TiHf<sub>3</sub>Se<sub>8</sub>, 2D sheet, -0.5% uniaxial strain in its plane, at right angles to a shortest lattice vector
functional: DFT-HSE06
calculated E<sub>g</sub>^dir: 0.898 eV

ZnPbO2 in P4mm, +2% uniaxial strain along [100]
functional: rVV10
calculated E<sub>g</sub>^dir: 1.859 eV

AlB<sub>5</sub>P<sub>6</sub> in P-62m, #189
functional: PBE+D3(BJ)
calculated E<sub>g</sub>^dir: 0.461 eV

InGa4Al3N8 in Cm
functional: DFT-PBE
calculated E<sub>g</sub>^dir: 1.739 eV

thallium monochloride in Cmcm, #63, -0.5% biaxial strain in the (100) plane
functional: HSE06@PBE
calculated E<sub>g</sub>^dir: 2.870 eV
lab value: unstrained TlCl (CsCl structure, Pm-3m): smallest direct gap 3.41 eV (4.2 K, X6+ to X6-)

BiSb<sub>3</sub>Te<sub>6</sub>, 2D sheet
functional: DFT-HSE06
calculated E<sub>g</sub>^dir: 1.284 eV

Sn<sub>4</sub>S<sub>5</sub>Se<sub>3</sub> in Cm, #8, Cm order with 50% unlike pairs
functional: PBE+D3(BJ)
calculated E<sub>g</sub>^dir: 0.908 eV
lab value: SnS1.25Se0.75 (alloy, P-3m1): optical gap 1.71 eV (300 K, piezoreflectance)

zinc-blende ZnS, +1% uniaxial strain along [111]
functional: HSE06@PBE
calculated E<sub>g</sub>^dir: 3.345 eV
lab value: unstrained ZnS (cubic, F-43m): band gap 3.68 eV (298 K)

ZnSnO<sub>2</sub> in P4mm, #99, at 2 GPa
functional: r²SCAN+D3(BJ)-ATM
calculated E<sub>g</sub>^dir: 1.411 eV

cadmium monosulfide in P6<sub>3</sub>/mmc, #194
functional: GW (G0W0 from PBE)
calculated E<sub>g</sub>^dir: 1.435 eV
lab value: CdS (P63mc): band gap 2.4 eV (bulk)

C<sub>3</sub>Si in P-4m2, #115, +1% biaxial strain in the (001) plane
functional: DFT-PBEsol
calculated E<sub>g</sub>^dir: 1.581 eV

hexagonal boron nitride, +3% uniaxial strain along [11-20]
functional: LDA (VWN)
calculated E<sub>g</sub>^dir: 3.276 eV
lab value: BN (hexagonal layered, P63/mmc): smallest direct gap 6.36 eV (film, 300 K, photocurrent excitation spectroscopy)

BAl<sub>3</sub>N<sub>4</sub> in P3m1, #156
functional: DFT-HSE06
calculated E<sub>g</sub>^dir: 5.525 eV

NbTaLi<sub>2</sub>O<sub>6</sub> in R-3, #148, +1.5% biaxial strain in the (0001) plane
functional: PBE0@PBE
calculated E<sub>g</sub>^dir: 5.515 eV

Hf<sub>2</sub>SeSCl<sub>4</sub> in P4/mmm, #123
functional: HSE06@PBE
calculated E<sub>g</sub>^dir: 2.003 eV

PIN in P4/mmm, #123
functional: HSE06@PBE
calculated E<sub>g</sub>^dir: 3.369 eV

berlinite (AlPO4) in P3121, at 5 GPa
functional: DFT-r2SCAN
calculated E<sub>g</sub>^dir: 6.794 eV

antifluorite Mg2Ge in Fm-3m
functional: HSE06@PBE
calculated E<sub>g</sub>^dir: 1.727 eV
lab value: smallest direct gap 1.64 eV (antifluorite, E0 transition at k = 0, tentative assignment, electroreflectance)

Ga<sub>2</sub>NaKTe<sub>4</sub> in I422, #97, +1% uniaxial strain along [110]
functional: WC
calculated E<sub>g</sub>^dir: 0.530 eV

SiGe in P-3m1
functional: DFT (LDA)
remark: doubtful: the gap is so narrow that the bands may be crossed or inverted
calculated E<sub>g</sub>^dir: 0.048 eV

Al<sub>4</sub>P<sub>3</sub>As in Amm2, #38
functional: GW (G0W0 from PBE)
calculated E<sub>g</sub>^dir: 2.151 eV

Zn3S2Se in Cm
functional: PBE0@PBE
calculated E<sub>g</sub>^dir: 3.625 eV

Ag4SeTe in Pc
functional: DFT-PBE
remark: doubtful: the gap is so narrow that the bands may be crossed or inverted
calculated E<sub>g</sub>^dir: 0.386 eV

Bi3Sb3SeS2Te6, sheet, -0.8% biaxial strain in its plane
functional: HSE06@PBE
calculated E<sub>g</sub>^dir: 1.385 eV